Calculated properties

crystal & symmetry & case & functional & remark & result & experiment \\
\hline
KAgC$_2$ & P4/mmm & - & DFT-LDA & - & frequency of the lowest Γ-point optical mode (negative values denote imaginary frequencies) 68.27 cm-1 & - \\
Ge$_4$STe$_3$ & R$\bar{3}$m & - & GGA-PBEsol & - & modulus of rigidity (Hill average) 45.92 GPa; modulus of elasticity (Hill average) 109.5 GPa; stiffness matrix element C11 117.0 GPa; stiffness matrix element C12 24.54 GPa; stiffness matrix element C13 38.84 GPa; stiffness matrix element C33 96.05 GPa & - \\
RbTlIn$_2$Cl$_4$ & P2/m & +2.4% biaxial strain in the (010) plane & OFR2 & - & computed smallest direct gap 2.049 eV & - \\
1T-platinum disulphide & - & +2.25% shear strain between [1-100] and [0001] & rev-vdW-DF2 & - & computed smallest direct gap 0.552 eV & - \\
MgCd$_4$O$_5$ & I$\bar{4}$ & - & r²SCAN+D4 & - & V/N 15.1 Å³/atom & - \\
Ir$_2$CuAl & P4mm & on the lattice of Ag2CuAl & r²SCAN+SOC & - & computed band gap 0.00 eV & - \\
Sr3PdAl3Ge2 & P-62m & on the lattice of Ca3PdAl3Ge2 & HSE06 hybrid DFT & doubtful & near-Fermi-level density of states (DOS, window half-width ≈ 0.2 eV) 0.335 states/eV per atom & - \\
ZnNiSb & F$\bar{4}$3m & - & GGA-PBEsol & - & near-Fermi-level density of states (DOS, window half-width ≈ 0.2 eV) 0.372 states/eV per atom; average v$_F$ 8.575 10⁵ m/s; unscreened plasma energy averaged over polarisation directions 6.718 eV; orientationally averaged ρλ figure of merit 9.778 10⁻¹⁶ Ω m² & - \\
RbO & Cmce & - & DD-RSH-CAM & - & computed band gap 6.20 eV & - \\
Cs$_2$SeF$_2$Cl$_4$ & I4/mmm & +2.25% uniaxial strain along [110] & WC & - & strain energy per atom 0.171 meV/atom; uniaxial stress (tension positive) 0.275 GPa & - \\
NbO-type tungsten mononitride & - & - & r2SCAN meta-GGA & - & V/N 11.5 Å³/atom & WN (P-6m2): volume 10.23 Å³/atom (diffraction) \\
Ni$_3$Ge & P6$_3$/mmc & +2.4% uniaxial strain along [1-100] & PBEsol+SOC & - & near-Fermi-level density of states (DOS, window half-width ≈ 0.2 eV) 0.651 states/eV per atom & - \\